DFT results

PBEsol run on wurtzite aluminum antimonide finished: enthalpy of formation = -0.12 eV atom⁻¹; vs lab value: AlSb (F-43m): formation enthalpy -50.4 kJ/mol (298 K, tabulated standard enthalpy)
PBEsol run on monoclinic Cd1 Nb2 S7 Zn1 (space group C2, #5), (001)-plane biaxial strain: -1.5% (remark: doubtful) finished: electron effective mass m* = 1.30 mₑ
PBEsol run on orthorhombic Ge1 Hf1 Ni1 Si1 (space group Pmn2_1, #31), (010)-plane biaxial strain: +2.4% finished: largest Ni–ligand distance in the first coordination shell = 2.446 Å, perpendicular strain ε⊥ along the (010) normal = -2.457 %
PBE+D3(BJ) run on Ga4TeSe3 (space group P3m1), +0.5% uniaxial strain along [0001] (remark: without LO-TO splitting) finished: highest Γ-point phonon frequency = 296 cm⁻¹
LDA run on rhombohedral Li3 O8 Pd1 Ru3 (space group R-3m, #166) finished: N(E) within ~0.4 eV of EF = 0.477 states/eV per atom, electron spin polarization in an energy window around EF = -47.13 %, highest spin moment of any atom = 0.872 Bohr magnetons
PBEsol run on LiBGeO4 (space group I-4), +2.4% biaxial strain in the (001) plane, other dimensions held finished: electron effective mass m* = 0.58 mₑ
MACE-MPA-0 (machine-learned potential) run on tetragonal Mo1 Ni1 Ti2 (space group P4/mmm, #123) (remark: without LO-TO splitting) finished: highest Γ-point phonon frequency = 277 cm⁻¹
PET-MAD-S 1.6 (machine-learned potential) run on rhombohedral Al2 N1 P1 (space group R3m, #160) finished: C44 = 61.95 GPa
vdW-DF run on orthorhombic Mo1 Se8 W3 (space group Pmm2, #25), (010)-plane biaxial strain: +0.75% finished: hole effective mass (harmonic mean over directions) = 0.790 mₑ
PBE+D3(BJ) run on VSnSe2S2 (space group P3m1), -1.5% uniaxial strain along [1-100] finished: N(E) within ~0.2 eV of EF = 0.360 states/eV per atom, electron spin polarization in an energy window around EF = 74.50 %, highest spin moment of any atom = 1.160 Bohr magnetons, strain energy = 1.388 meV per atom, uniaxial stress (tension positive) = -1.391 GPa
SevenNet-l3i5+D3(BJ) (machine-learned potential) run on trigonal gadolinium oxyselenide (space group P-3m1, #164), under uniaxial strain of +1.5% in the [0001] direction finished: strain energy = 1.621 meV per atom, uniaxial stress (tension positive) = 1.951 GPa
revPBE run on trigonal Ag1 Au4 Cu1 Sn6 (space group P3m1, #156) finished: N(E) within ~0.4 eV of EF = 0.333 states/eV per atom
PET-OMat-S (machine-learned potential) run on rhombohedral C1 Ge1 Si1 Sn1 (space group R3m, #160), (0001)-plane biaxial strain: -1% finished: strain energy = 2.496 meV per atom, direction-averaged in-plane stress σip (positive for tension) = -2.132 GPa
SevenNet-l3i5 (machine-learned potential) run on rhombohedral Al1 In1 Se3 (space group R32, #155) finished: bulk modulus B0 = 65 GPa
r2SCAN run on In7AlN8 (space group Pm) finished: lattice parameter a = 6.058 Å, cell parameter along the b axis = 3.487 Å, lattice parameter c = 11.30 Å, ρ = 6.559 g/cm^3, mean nearest-neighbour distance = 2.088 Å, cell angle beta (conventional cell) = 90.04 deg
PBE run on hexagonal Pt2 Si3 (space group P6_3/mmc, #194), -2.25% (0001) biaxial strain, out-of-plane dimension fixed finished: N(E) within ~0.2 eV of EF = 0.288 states/eV per atom, strain energy = 19.86 meV per atom, direction-averaged in-plane stress σip (positive for tension) = -9.222 GPa
PET-OMat-S (machine-learned potential) run on trigonal Al2 C1 Hf4 N1 (space group P-3m1, #164) finished: softest optical mode frequency at q = 0 (negative if unstable) = 51.38 cm⁻¹
PBE+D3(BJ) run on GaAl2PAs2 (space group I-4m2), +3% biaxial strain in the (001) plane finished: strain energy = 13.35 meV per atom, direction-averaged in-plane stress σip (positive for tension) = 3.147 GPa
PBE+D3(BJ) run on monoclinic S5 Se3 Sn4 (space group Cm, #8) finished: lattice parameter a = 24.41 Å, cell parameter along the b axis = 3.734 Å, lattice parameter c = 6.461 Å, ρ = 5.100 g/cm^3, mean nearest-neighbour distance = 2.624 Å, cell angle beta (conventional cell) = 105.3 deg
PBEsol run on orthorhombic O6 Sr2 Ti1 Zr1 (space group Amm2, #38) finished: enthalpy of formation = -3.28 eV atom⁻¹
r2SCAN run on monoclinic Ge6 Si5 Sn1 (space group C2, #5) finished: enthalpy of formation = 0.04 eV atom⁻¹
LDA run on trigonal Al1 Ga1 In1 N3 (space group P3m1, #156) (remark: doubtful: it includes the strain energy of another functional's geometry) finished: enthalpy of formation = -0.81 eV atom⁻¹
PBEsol run on tetragonal Hf1 O6 Sr2 Ti1 (space group I4/m, #87) (remark: doubtful) finished: hole effective mass (harmonic mean over directions) = 1.885 mₑ
GW (G₀W₀@PBE) run on vacancy-ordered double perovskite cesium hexachloroplatinate finished: calculated electronic band gap = 4.37 eV; vs lab value: optical gap 2.16 eV (powder)